With MACE-MPA-0 (machine-learned potential), we obtain for Ga₂MgSb₂ (space group R-3m) (remark: without LO-TO splitting) a highest Γ-point phonon frequency of 192 cm^-1. With PET-OMAD-S (machine-learned potential), we obtain for Na₄O₉P₂Ti (space group Cmme) (uniaxial strain ∥ [001]: -1%) (remark: without LO-TO splitting) a highest Γ-point phonon frequency of 1152 cm^-1. With LDA, we obtain for rock-salt InN (remark: without LO-TO splitting) a highest Γ-point phonon frequency of 285 cm^-1. In experiments on InN (F-43m), the highest zone-centre phonon is 457 cm⁻¹ (film, Raman scattering). With PBE, we obtain for CdHgSSe (space group P3m1) (under biaxial strain of +2% in the (0001) plane) (remark: without LO-TO splitting) a highest Γ-point phonon frequency of 225 cm^-1. Calculations on Mg₂SeTe₃Zn₂ (space group R3m) with PET-OMAD-S (machine-learned potential) (remark: without LO-TO splitting) yield a highest Γ-point phonon frequency of 300 cm^-1. With MACE-MPA-0 (machine-learned potential), we obtain for a 2D slab of SeTeW (remark: without LO-TO splitting) a highest Γ-point phonon frequency of 260 cm^-1. Calculations on ScHgGe (space group F-43m) with PBE (remark: without LO-TO splitting) yield a highest Γ-point phonon frequency of 180 cm^-1. Calculations on MgS₂Sn (space group P4/mmm) with LDA (remark: without LO-TO splitting) yield a highest Γ-point phonon frequency of 191 cm^-1. With Tersoff (force field), we obtain for O₂Si (space group P6₃22) (remark: without LO-TO splitting) a highest Γ-point phonon frequency of 1238 cm^-1. As measured, O2Si (P42/mnm) has a highest zone-centre phonon of 966.2 cm⁻¹ (Raman). Calculations on alpha-Ti (space group P63/mmc) with GFN1-xTB (tight binding) (remark: without LO-TO splitting) yield a highest Γ-point phonon frequency of 307 cm^-1. Calculations on perovskite F₃KNi with LDA+U (remark: not the ground state; without LO-TO splitting) yield a highest Γ-point phonon frequency of 493 cm^-1. Experimentally, F3KNi (Pm-3m) has a highest zone-centre phonon of 446 cm⁻¹ (cubic perovskite, infrared-active stretching mode, infrared spectroscopy). With PET-OMat-S (machine-learned potential), we obtain for Mg₃Si₂Y (space group P6/mmm) (remark: without LO-TO splitting) a highest Γ-point phonon frequency of 397 cm^-1. With PET-OMat-S (machine-learned potential), we obtain for AlGa₂NSb₂ (space group Imm2) (remark: without LO-TO splitting) a highest Γ-point phonon frequency of 727 cm^-1. With SevenNet-l3i5 (machine-learned potential), we obtain for CoLa₂S₆Ti (space group Fm-3m) (remark: without LO-TO splitting) a highest Γ-point phonon frequency of 434 cm^-1. With SevenNet-0 (machine-learned potential), we obtain for Ag₃Ga (space group Pm-3m) (remark: without LO-TO splitting) a highest Γ-point phonon frequency of 142 cm^-1. Calculations on ordered Mg₀.₅Zn₀.₅O (space group P3m1) (uniaxial strain ∥ [0001]: -2%) with PBE (remark: without LO-TO splitting) yield a highest Γ-point phonon frequency of 518 cm^-1. With r²SCAN+rVV10, we obtain for Ta2O5 (space group P21/m) (remark: doubtful: it relaxed to a cell whose proportions differ from the given one's by over 8%; without LO-TO splitting) a highest Γ-point phonon frequency of 945 cm^-1. Calculations on AgI₃KNa (space group Pmm2) with PET-MAD-S 1.6 (machine-learned potential) (remark: without LO-TO splitting) yield a highest Γ-point phonon frequency of 195 cm^-1. Calculations on GaInSeTe (space group P-6m2) with PBE+D3(BJ) (remark: without LO-TO splitting) yield a highest Γ-point phonon frequency of 277 cm^-1. Calculations on O₄RbTiY (space group I4mm) with PBEsol (remark: without LO-TO splitting) yield a highest Γ-point phonon frequency of 871 cm^-1. Calculations on Au₃K₃Sb₂ (space group R-3m) with PET-OMat-S (machine-learned potential) (remark: without LO-TO splitting) yield a highest Γ-point phonon frequency of 181 cm^-1. Calculations on HfN₂Si (space group P4/mmm) with PET-OMat-S (machine-learned potential) (remark: without LO-TO splitting) yield a highest Γ-point phonon frequency of 498 cm^-1. Calculations on I₆Pb₂Sn (space group P-3m1) (under biaxial strain of +1.5% in the (0001) plane) with rVV10 (remark: without LO-TO splitting) yield a highest Γ-point phonon frequency of 132 cm^-1. Calculations on Nb₂O₁₀PTa (space group Pm) with PET-OMat-S (machine-learned potential) (remark: without LO-TO splitting) yield a highest Γ-point phonon frequency of 1032 cm^-1.